GaAl2SbAs2 in I-4m2 / DFT (LDA) (remark: without LO-TO splitting) / highest zone-center phonon frequency: 371 cm-1
O6 Si2 Ti1 in C222, +3% biaxial strain in the (001) plane, other dimensions held / DFT (PBE) / energy relative to the unstrained cell: 19.12 meV/atom / mean in-plane stress, positive in tension: 6.374 GPa
wurtzite zinc telluride in P6_3mc / HSE06@PBE / calculated smallest direct gap: 2.257 eV; vs experiment: ZnTe (P63mc): band gap 2.3 eV (nanostructure, micro-photoluminescence of single nanowires at room temperature)
ordered Sn1.5Ge0.5SiN4 in Pm, +1.5% uniaxial strain along [010], other dimensions held / DFT (PBE) / mean distance to the nearest neighbour: 1.861 Å / shortest distance from N to its first shell of neighbours: 1.734 Å / longest distance from N to its first shell of neighbours: 2.086 Å
Bi1 Mg2 Te2 in P6_3/mmc / PBE+D3(BJ) / density of states within about 0.2 eV of the Fermi level: 0.805 states/eV per atom
ordered Mg0.5Zn0.5O in Pmma, -1% biaxial strain in the (100) plane / HSE06@PBE / calculated smallest direct gap: 4.059 eV; vs experiment: Mg0.5Zn0.5O (alloy, P63mc): band gap 4.5 eV (film)
In5Cl9 in R-3c, at 6 GPa / DFT (r2SCAN) / hole mass (harmonic mean over directions): 1.503 m_e
ordered Sn0.125Ge0.25Si0.625 in P3m1, +1.6% biaxial strain in the (0001) plane, other dimensions held / PET-OMat-S (machine-learned potential) / energy relative to the unstrained cell: 6.005 meV/atom / mean in-plane stress, positive in tension: 2.501 GPa
MgB2TiO6 in R-3 / SevenNet-0 (machine-learned potential) / bulk modulus: 127 GPa
tetragonal diruthenium trisilicide, -3% uniaxial strain along [001] / DFT (PBEsol) / mean transverse strain: 0.882 %
Ag1 Au1 Br5 Li3 in Imm2 / PBE+D3(BJ) / mean electron effective mass: 0.40 m_e
CdSn3O4, sheet, on the lattice of MgSn3O4 / HSE06@PBE (remark: doubtful) / ionization energy: 6.0 eV